Ba1 C1 Cl1 N1 S1 (P21/m), (010) surface plane, d_slab = 4.6 Å; optB86b-vdW; ionization potential (IP) 6.56 eV
Bi1 Ga1 Ge1 Se4, two-dimensional crystal; hybrid DFT (HSE06); ionization potential (IP) 5.69 eV
Hg2 S1 Se1 (P3m1), (11-20) surface plane, d_slab = 6.4 Å; DFT-PBE; ionization potential (IP) 5.64 eV
wurtzite SiGe (P63mc), (10-10) surface plane, d_slab = 3.4 Å, hydrogen termination; DFT-PBEsol; ionization potential (IP) 4.80 eV
Pt1 Si1 Ti1 (F-43m), (110) surface plane, d_slab = 10.4 Å; HSEsol; ionization potential (IP) 4.52 eV
rutile (TiO2), (100) surface plane, d_slab = 11.5 Å; DFT-PBE; ionization potential (IP) 7.63 eV; vs experimental value: TiO2 (P42/mnm): ionisation energy 8.2 eV ((110) face)
Mo1 S2 Se2 W1 (Pm), two-dimensional crystal, 2-layer slab; r2SCAN+D3(BJ); ionization potential (IP) 5.37 eV
Cu1 Sc1 Te2 (P3m1), (11-20) surface plane, d_slab = 4.2 Å; DFT-PBE; ionization potential (IP) 5.09 eV
corundum-type In2O3 (R-3c), (0001) surface, 12.1 Å film; PBEsol+D3(BJ); ionization potential (IP) 6.37 eV; vs experimental value: In2O3 (Ia-3): ionisation energy 8.15 eV
In2GaSb3 (Imm2), (010) surface, 20.3 Å film; DFT (r2SCAN); ionization potential (IP) 4.62 eV
Ag1 Ba1 O2, film, in (001) orientation,, ca. 9 Å thick, in the ordered crystal's own setting, outermost Ba sites occupied by Mg; HSEsol; ionization potential (IP) 6.32 eV
PbF2 (Fm-3m), (111) surface, 6.9 Å film; HSE06@PBE; ionization potential (IP) 7.77 eV
MgScGaO4 (R3m), (11-20) surface, 4.9 Å film; DFT-PBE; ionization potential (IP) 5.38 eV
In1 Te1 (P-6m2), two-dimensional crystal, 1L; SCAN; ionization potential (IP) 5.62 eV
Mo2 S3 Te1 (P21/m), two-dimensional crystal, 2-layer slab; hybrid DFT (HSE06); ionization potential (IP) 6.27 eV
In1 Se1 (R3m), two-dimensional crystal, 2-layer slab; DFT (LDA); ionization potential (IP) 5.86 eV
LiInO2 (R-3m), (11-20) surface, 7.9 Å film; DFT-PBEsol; ionization potential (IP) 5.37 eV
C1 Hf1 (P63/mmc), (0001) surface plane, d_slab = 11.6 Å; DFT-PBE; ionization potential (IP) 3.92 eV
Se2 Sn3 Te1 (P-3m1), (11-20) surface plane, d_slab = 4.4 Å; DFT-PBE; ionization potential (IP) 4.79 eV
WMoSe3Te (C2/m), sheet, 1 layer; rev-vdW-DF2 (remark: doubtful); ionization potential (IP) 5.50 eV
Bi1 S3 Sb1 (P21/m), two-dimensional crystal, 2-layer slab; HSE06@PBE; ionization potential (IP) 6.14 eV
orthorhombic CaCl2 (Pnnm), (010) surface plane, d_slab = 16.2 Å; HSE06@PBE; ionization potential (IP) 8.82 eV
cotunnite-type CaH2 (Pnma), (010) surface, 3.5 Å film; HSE06@PBE; ionization potential (IP) 6.18 eV
Janus SnSSe (P3m1), sheet, 2 layers; DFT (LDA) (remark: doubtful); ionization potential (IP) 6.77 eV
scheelite-type YAsO4, (001) surface plane, d_slab = 8.4 Å; DFT (r2SCAN); ionization potential (IP) 7.70 eV
In2Si2O7 (C2/m), (110) surface, 5.2 Å film; PBE+D3(BJ); ionization potential (IP) 7.38 eV
rhombohedral GeSe, (11-20) surface plane, d_slab = 3.9 Å; HSE06@PBE; ionization potential (IP) 5.34 eV; vs experimental value: GeSe (orthorhombic (GeS-type, Pnma)): ionisation energy 5.47 eV (photoemission)
Mg2SSe (P3m1), (11-20) surface, 10.4 Å film; HSE06@PBE; ionization potential (IP) 6.95 eV
ilmenite-type NiTiO3, (0001) surface plane, d_slab = 18.4 Å; PBEsol+U; ionization potential (IP) 7.79 eV
BaClBr (P4/nmm), (100) surface, 7.4 Å film; DFT-PBE; ionization potential (IP) 7.09 eV
Al2 Ga1 N1 P2 (Imm2), (100) surface plane, d_slab = 5.4 Å; DFT-PBEsol; ionization potential (IP) 5.09 eV
Ag2 Se4 Si1 Zn1 (I-4), (100) surface plane, d_slab = 9.0 Å; DFT-PBE; ionization potential (IP) 5.63 eV